formula & symmetry & case & functional & computed bandgap energy [eV] & lab value \\
\hline
ZnMg5O6 & P2/m, no. 10 & - & revTPSS & 3.72 & - \\
Au3RbO2 & P-3m1, no. 164 & - & HSE06@PBE & 2.73 & - \\
Na2H2OTe & Pm, no. 6 & - & HSE06@PBE & 2.33 & - \\
calcium selenate & I4_1/a, no. 88 & at the lattice parameters of CaMoO4 & HSE06@PBE & 5.11 & - \\
B2 AlPd & Pm-3m, no. 221 & +1% (110) biaxial strain & DFT (PBE) & 0.00 & - \\
SnSi3Ge4 & P3m1 & +1% biaxial strain in the (11-20) plane & PBEsol+SOC & 0.00 & - \\
ZnPtY & I4mm, no. 107 & sheared by +1.5% between the [001] and [100] axes & DFT (PBEsol) & 0.00 & - \\
Pt4MoNbSi6 & Pm, no. 6 & -0.5% strain applied along the [010] axis & DFT (PBE) & 0.00 & - \\
In4S5Se & C2 & +0.8% biaxial strain in the (010) plane & r2SCAN+D4 & 0.51 & - \\
Ag2F3 & R-3c, no. 167 & - & HSEsol & 0.00 & - \\
Pb3Ba & R-3m, no. 166 & - & DFT (PBEsol) & 0.00 & band gap = 0 eV (a metal, no gap) \\
Al2CuIr & P4/mmm, no. 123 & -1% (100) biaxial strain & DFT (PBE) & 0.00 & - \\
2H-WTe2 & P63/mmc & - & DFT-LDA & 0.76 & WTe2 (1T' monolayer, Pmn21): band gap = 0.06 eV (monolayer, film, doped, ARPES) \\
Mn2PBr & Cm, no. 8 & at the lattice parameters of Mn2PCl & DFT (PBE) & 0.00 & - \\
zinc-blende InP & F-43m & - & HSE06@PBE & 1.25 & band gap = 1.42 eV (zincblende) \\
B5N4P & R3m, no. 160 & -4.5% (0001) biaxial strain & DFT (PBE) & 0.00 & - \\
PbZn3Se2Te2 & Pm & - & HSE06@PBE & 1.44 & - \\
InSc2N3 & I4/mmm, no. 139 & under biaxial strain of -1.5% in the (001) plane, other dimensions fixed & DFT (PBE) & 0.52 & - \\
PtZrS2Se2 & - & two-dimensional crystal & GFN1-xTB (tight binding) & 0.64 & - \\
orthorhombic magnesium silicon nitride & Pna2_1, no. 33 & sheared by +6.75% between the [010] and [001] axes & HSE06+D3(BJ) & 5.51 & unstrained MgSiN2 (Pna21): band gap = 5.6 eV (X-ray emission and absorption) \\
GeScSb3Te7 & P3m1 & - & DFT (PBEsol) & 0.38 & - \\
MgCdZnO3 & P3m1 & +2% biaxial strain in the (11-20) plane, other dimensions held & HSE06@PBE & 2.47 & - \\
AlB3N4 & Pm, no. 6 & +2% strain applied along the [100] axis & GLLB-SC & 5.30 & - \\
Sn2Cs2Br3I3 & Pmmm, no. 47 & +1.5% (001) biaxial strain & HSE06@PBE & 1.08 & unstrained Sn2Cs2Br3I3 (alloy, Pm-3m): band gap = 1.56 eV (diffuse reflectance) \\